In the lab, unstrained CoSi2 (Fm-3m) shows a volume of 12.87 Å³/atom (diffraction). According to PW91, fluorite-type CoSi2 in Fm-3m (+1.2% biaxial strain in the (001) plane) has an atomic volume of 13.0 Å^3/atom. As measured, Ge (P43212) has a volume of 20.45 Å³/atom (diffraction). According to r²SCAN, ST12 Ge has an atomic volume of 21.0 Å^3/atom. At the PET-OMat-S+D3(BJ) (machine-learned potential) level, ScSbSe3 in Cm (at 1 GPa) shows an atomic volume of 23.0 Å^3/atom. According to CHGNet 0.3.0 (machine-learned potential), Ba2Bi in I4/mmm, No. 139 has an atomic volume of 47.6 Å^3/atom.